K2PbTiO4 (I-4m2, No. 119) by MACE-MPA-0 (machine-learned potential) → mean atomic volume 16.1 Å^3/atom
SnMoS4, sheet by PBEsol → work function φ 5.95 eV
PbGe7 (P3m1, No. 156) by PBEsol → lowest optical-branch frequency at the BZ center (negative for an imaginary mode) 28.80 1/cm
RuCo2PdSi8 (P4/mmm, No. 123) by MACE-MPA-0 (machine-learned potential) → formation energy per atom -0.37 eV atom⁻¹
wurtzite AlN (P63mc), +1% biaxial strain in the (0001) plane by PBEsol → mean atomic volume 10.6 Å^3/atom; vs experimental value: unstrained AlN (P63mc): volume 10.43 Å³/atom (diffraction)
Cs2FI (P4/mbm, No. 127) by vdW-DF-C09 → harmonic mean of the directional hole effective masses 0.704 m₀
SbBiCl4I4 (Pmmm, No. 47) by PBEsol → calculated electronic band gap 0.00 eV
Mg2STe (P3m1, No. 156) by PBEsol → stiffness matrix element C33 64.41 GPa, stiffness matrix element C44 11.93 GPa, polycrystalline Poisson's ratio ν (Hill average) 0.358, aggregate compressional wave velocity V_P 4.439 km/s, S-wave velocity of the polycrystalline material 2.086 km/s, Debye temperature from elastic wave velocities 231.6 K
Hf3NbS8 (P2/m, No. 10), -1.5% [010] uniaxial strain by r2SCAN+D3(BJ) → lattice constant a 6.187 Å, unit-cell parameter b 3.496 Å, lattice parameter c 11.75 Å, ρ 5.781 g/cm^3, mean nearest-neighbour distance 2.505 Å, shortest bond length from Hf to its first coordination sphere 2.511 Å
TiNbVN3 (C2) by PBEsol → total magnetic moment per atom 0.05 μ_B/atom
Sn4S3Se5 (Cm, No. 8), -1.5% (010) biaxial strain by rev-vdW-DF2 → lattice constant a 24.56 Å, unit-cell parameter b 3.829 Å, lattice parameter c 6.477 Å, ρ 5.459 g/cm^3, mean nearest-neighbour distance 2.647 Å, shortest bond length from S to its first coordination sphere 2.596 Å
Ta2O5 (Cmmm) by PBEsol → static dielectric constant ε_0 123.5; vs experimental value: Ta2O5 (phase not stated): static permittivity 27 (293 K)
Sr2NiCoO6 (P4/mmm, No. 123) by SevenNet-0 (machine-learned potential) → lowest optical-branch frequency at the BZ center (negative for an imaginary mode) -93.46 1/cm
HfZrSnO6 (P3m1, No. 156) by PBE → ρ 8.010 g/cm^3, mean nearest-neighbour distance 2.201 Å, lattice constant a 3.576 Å, lattice parameter c 9.069 Å, mean Sn-site bond distance (CN = 8) 2.228 Å
lithium fluoride (F-43m, No. 216), at 6 GPa by SevenNet-l3i5 (machine-learned potential) → mean atomic volume 9.5 Å^3/atom; vs experimental value: LiF (Fm-3m) at ambient pressure: volume 8.17 Å³/atom (diffraction)
WMoS2Se2 (P-6m2, No. 187) by PBEsol+D3(BJ)-ATM (remark: doubtful) → static dielectric constant ε_0 14.0
Ga5Te3S2 (I4/mmm) by PBEsol → density of states within about 0.2 eV of the Fermi energy 0.348 states/eV per atom
Ga3AlN4 (Pm, No. 6), -1.5% (001) biaxial strain by PBE → calculated electronic band gap 2.32 eV; vs experimental value: Al0.25Ga0.75N (alloy): optical gap 4.2 eV (film, nanostructure, 10 K, approximate absorption edge, waveguide layer in GaN quantum dot heterostructure, photoluminescence excitation)
Mn3FeGe4 (R3, No. 146), at 4 GPa by PBE → total magnetic moment per atom 0.88 μ_B/atom
NbZrMo2Si8 (Amm2, No. 38) by MACE-MPA-0 (machine-learned potential) (remark: doubtful: it relaxed to a cell whose proportions differ from the given one's by over 8%) → lowest optical-branch frequency at the BZ center (negative for an imaginary mode) 85.93 1/cm
Cs2SiF6 (Fm-3m) by r²SCAN (remark: without LO-TO splitting) → top zone-centre optical mode 719 1/cm; vs experimental value: highest zone-centre phonon 723 cm⁻¹ (powder, infrared absorption in Nujol mull)
MnZnF4 (I41/a, No. 88) by PET-OMat-S (machine-learned potential) (remark: not the ground state) → lowest optical-branch frequency at the BZ center (negative for an imaginary mode) 28.40 1/cm
SnGeSi6 (Pm, No. 6), +0.75% [010] uniaxial strain by PBEsol → lattice constant a 6.829 Å, unit-cell parameter b 3.989 Å, lattice parameter c 6.842 Å, ρ 3.397 g/cm^3, mean nearest-neighbour distance 2.383 Å, shortest bond length from Ge to its first coordination sphere 2.408 Å
Ga4N3P (P3m1, No. 156), constrained to the Al4N3P lattice by PBEsol → calculated electronic band gap 0.00 eV
LiLu4AlSe8 (F-43m, No. 216) by PBEsol → mean atomic volume 25.2 Å^3/atom
Bi2TeSe (P3m1, No. 156), +0.75% (0001) biaxial strain by r2SCAN+D4 (remark: doubtful: the k-points may have missed a band edge, or a crossing of bands) → calculated E_g (direct) 0.178 eV
ThCu2Sn2 (P4/nmm), -1% biaxial strain in the (001) plane by PBEsol → calculated electronic band gap 0.00 eV
Mn2Ni4InGa (R-3m, No. 166) by PBEsol → total magnetic moment per atom 1.01 μ_B/atom; vs experimental value: Mn2Ni4InGa (alloy, Fm-3m): saturation moment per atom 1.034 μB (6 K, SQUID magnetometry)
Tm2NiGa5Sn2 (P4mm) by PBE → lattice constant a 4.374 Å, lattice parameter c 10.75 Å
hafnium dihydride (Fm-3m, No. 225), constrained to the TiH2 lattice by PBE → density of states within about 0.2 eV of the Fermi energy 0.343 states/eV per atom, Fermi velocity averaged over the Fermi surface 3.224 10⁵ m/s, stiffness matrix element C11 215.3 GPa, stiffness matrix element C12 362.4 GPa, stiffness matrix element C44 -64.76 GPa
Ga4P3As (P-4m2, No. 115) by SevenNet-l3i5 (machine-learned potential) → lowest optical-branch frequency at the BZ center (negative for an imaginary mode) 74.48 1/cm
CaSn2O5 (Cmcm, No. 63) by mBJ → calculated E_g (direct) 3.397 eV